According to r2SCAN meta-GGA, MgMnAu5Zn3 in P6_3mc has a volume of 16.8 Å³/atom.
At the r2SCAN meta-GGA level, ScWC2 in R-3m shows a volume of 11.1 Å³/atom.
According to r2SCAN meta-GGA, WB2P4 in P63mc has a volume of 13.7 Å³/atom.
At the PET-MAD, on structures that it relaxed and DFT didn't level, the (112) surface of LaOsIrP2 in P4/nmm (remark: on (112), nearest to Os) shows a barrier to splitting gaseous N2 by a learned potential, which relaxed the structures of 1.15 eV, a barrier to splitting adsorbed N2 by a learned potential, which relaxed the structures of 1.80 eV, a transition-state energy for splitting N2 by a learned potential, which relaxed the structures of 1.15 eV and an energy of N2's fragments side by side by a learned potential, which relaxed the structures of 0.82 eV.
According to r²SCAN+rVV10, CaAlSiH in P3m1 has a net magnetic moment of 0.00 μB/atom.
According to BEEF-vdW, MgCu2-type terbium dialuminide has a volume of 20.3 Å³/atom.
At the r²SCAN+rVV10 level, the (0001) surface plane of TlSc2InS4 in P-6m2 shows an ionization energy of 5.10 eV.
According to DFT (PBEsol), Sc2Rh5B2Te in P4/mbm has a density of 9.09 g/cm³ and a states at Fermi level of 0.53 per eV per atom.
According to r²SCAN+rVV10, inverse perovskite Ba3PbO in Pm-3m has a density of 6.50 g/cm³, an energy above competing phases of -66 meV/atom, a cohesive energy of 4.17 eV/atom and a states at Fermi level of 0.02 per eV per atom.
At the DFT (PBE) level, NbSeS in P-3m1 shows a density of 4.82 g/cm³, an energy above competing phases of 9 meV/atom, a cohesive energy of 5.19 eV/atom and a states at Fermi level of 1.02 per eV per atom.
At the r²SCAN+rVV10 level, the (001) surface of Zr4P5Se3 in P4mm shows a surface energy of 0.42 J/m2.
According to r2SCAN meta-GGA, F|Si2Ge2|H at −2.6% strain with 15×10¹² electrons per cm² has a Stark shift of the gap of -128 meV.
At the r2SCAN meta-GGA level, the (111) surface plane of CaYPtGe in Amm2 shows a surface energy of 0.93 J/m2.
According to PBEsol ΔSCF, Ca2(PF6)2ClF in P-1 (site: Ca2) has a Stokes shift of Ce³⁺ of 0.40 eV.
According to RPBE, the (100) surface plane of MgPdSn in Pnma has an adsorption energy of CO by RPBE of -0.41 eV.
According to r2SCAN meta-GGA, Rh4Ir2P in P4/mmm has a volume of 14.0 Å³/atom.
At the DFT (PBEsol) level, Mg2Zn11 in Pm-3 shows a volume of 15.0 Å³/atom. Experiment gives it a volume of 16.04 Å³/atom (diffraction).
At the DFT (PBE) level, La2Ru in Pnnm shows a formation energy of -0.24 eV/atom.
At the DD-r²SCANH with spin-orbit coupling level, delafossite cuprous aluminate in R-3m shows an excess of the least direct gap over the band gap by DD-r2SCANH of 0.44 eV.
At the r2SCAN meta-GGA level, CsIr2Sb2 in I4/mmm shows a net magnetic moment of 0.00 μB/atom.
At the r2SCAN meta-GGA level, EuRu2C2 in Fddd shows a net magnetic moment of 1.38 μB/atom.
According to RPBE, the (010) surface plane of NiIn2 in Cmcm has an adsorption energy of H by RPBE of -0.04 eV, an adsorption energy of CO by RPBE of -1.32 eV and an adsorption energy of H less that of CO by RPBE of 1.28 eV.
According to r²SCAN+rVV10, the (100) surface of KHF2 in Pa-3 has an ionization energy of 8.24 eV.
At the PET-MAD, on a structure that it relaxed and DFT didn't level, the (10-11) surface of MoAs in P-6m2 shows an adsorption energy of O by a learned potential, which relaxed the structure of -1.02 eV.